We ran r2SCAN+SOC on LaAuGe in P63mc, hexagonal and found that its mean atomic volume is 23.8 Å³/atom. As measured, it has a volume of 23.45 Å³/atom (diffraction). We ran DFT (PBE) on L12 YIn3 (at 6 GPa) and found that its mean atomic volume is 23.0 Å³/atom. In experiments on YIn3 (Pm-3m) at ambient pressure, the volume is 24.33 Å³/atom (diffraction). We ran PBE+D3(BJ) on berndtite (SnS2) in P-3m1, trigonal (+1% biaxial strain in the (0001) plane) and found that its mean atomic volume is 22.8 Å³/atom. We ran rigid-ion Morse (force field) on GeSiO4 in I-4, tetragonal (remark: doubtful) and found that its mean atomic volume is 18.9 Å³/atom. We ran WC on antifluorite Rb2S in Fm-3m, cubic and found that its mean atomic volume is 37.9 Å³/atom. As measured, it has a volume of 37.31 Å³/atom (diffraction). We ran DFT (PBEsol) on Be2TeSe in P-4m2, tetragonal and found that its mean atomic volume is 19.5 Å³/atom. When Ge2SiC in P-4m2, tetragonal (+1.5% biaxial strain in the (001) plane) is calculated with DFT (r2SCAN), the mean atomic volume is 16.7 Å³/atom. We ran DFT (r2SCAN) on D022 NbAl3 in I4/mmm, tetragonal (at 5 GPa) and found that its mean atomic volume is 15.2 Å³/atom. When ZnO in F-43m is calculated with DFT (LDA), the mean atomic volume is 11.2 Å³/atom. Experiment gives ZnO (P63mc) a volume of 11.90 Å³/atom (293 K, diffraction). We ran DFT (PBE) on Ca2N in R-3m (at 2 GPa) and found that its mean atomic volume is 22.5 Å³/atom. Experiment gives Ca2N (R-3m) at ambient pressure a volume of 24.02 Å³/atom (298 K, diffraction). When zinc-blende SiGe in F-43m, cubic (-2.4% biaxial strain in the (001) plane) is calculated with GFN1-xTB (tight binding), the mean atomic volume is 22.6 Å³/atom. We ran LAK on SrCa2NSb in P4/mmm, tetragonal and found that its mean atomic volume is 25.2 Å³/atom. When Na4BrCl3 in Pm-3m, cubic is calculated with PET-OMAD-S (machine-learned potential), the mean atomic volume is 23.1 Å³/atom. We ran PET-OMat-S+D3(BJ) (machine-learned potential) on Ga2AlBN4 in P-42m, tetragonal and found that its mean atomic volume is 9.6 Å³/atom. When Al3GaAs4 in P-43m, cubic is calculated with DFT (PBEsol), the mean atomic volume is 22.9 Å³/atom. We ran DFT (PBE) on 3C-SiC in F-43m, cubic (at 9 GPa) and found that its mean atomic volume is 10.1 Å³/atom. In experiments on SiC (F-43m) at ambient pressure, the volume is 10.35 Å³/atom (diffraction). We ran DFT (PBEsol) on Pb4Se3S in Pm-3m and found that its mean atomic volume is 27.8 Å³/atom. When Ti2NbCN2 in I4/mmm is calculated with PET-OMat-S (machine-learned potential), the mean atomic volume is 10.3 Å³/atom. We ran PET-MAD-S 1.6 (machine-learned potential) on GaSb and found that its mean atomic volume is 28.9 Å³/atom. When ScTiN2 in P4/mmm is calculated with PET-OMAD-S (machine-learned potential), the mean atomic volume is 10.1 Å³/atom. When AlGaN2 in R-3m, rhombohedral is calculated with DFT (LDA), the mean atomic volume is 8.7 Å³/atom. When NaNCO in R3m, rhombohedral (+1% biaxial strain in the (11-20) plane) is calculated with PET-OMat-S (machine-learned potential), the mean atomic volume is 15.0 Å³/atom. In the lab, unstrained NaNCO (R3m) shows a volume of 13.93 Å³/atom (diffraction). We ran DFT (LDA) on rock-salt ScS in Fm-3m (at 4 GPa) and found that its mean atomic volume is 16.0 Å³/atom. Measurements on ScS (Fm-3m) at ambient pressure find a volume of 17.23 Å³/atom (diffraction). When NaZnAs in P4/nmm, tetragonal is calculated with DFT (LDA), the mean atomic volume is 19.1 Å³/atom. When LuTlSe2 in R-3m, rhombohedral is calculated with SevenNet-0 (machine-learned potential), the mean atomic volume is 28.5 Å³/atom. We ran DFT (PBEsol) on diamond-cubic Ge in Fd-3m (at 6 GPa) and found that its mean atomic volume is 21.2 Å³/atom. In experiments on Ge (Fd-3m) at ambient pressure, the volume is 22.64 Å³/atom (298 K, diffraction). We ran optB88-vdW on C in R-3m, rhombohedral (-4.5% biaxial strain in the (0001) plane) and found that its mean atomic volume is 8.2 Å³/atom. Measurements on unstrained C (Fd-3m) find a volume of 5.67 Å³/atom (313 K, diffraction). We ran DFT (PBE) on NbRuRhGa in P4mm, tetragonal and found that its mean atomic volume is 15.0 Å³/atom. We ran DFT (LDA) on PdMgF6 in R-3, rhombohedral and found that its mean atomic volume is 11.2 Å³/atom. In experiments on it, the volume is 12.06 Å³/atom (diffraction). We ran PET-OMat-S (machine-learned potential) on B2 YZn and found that its mean atomic volume is 22.9 Å³/atom. As measured, it has a volume of 22.90 Å³/atom (diffraction). We ran DFT (r2SCAN) on antifluorite Rb2Se in Fm-3m and found that its mean atomic volume is 43.5 Å³/atom. Experiment gives Rb2Se (Fm-3m) a volume of 42.97 Å³/atom (diffraction). When Ti3CdC in Pm-3m, cubic is calculated with DFT (PBEsol), the mean atomic volume is 14.7 Å³/atom.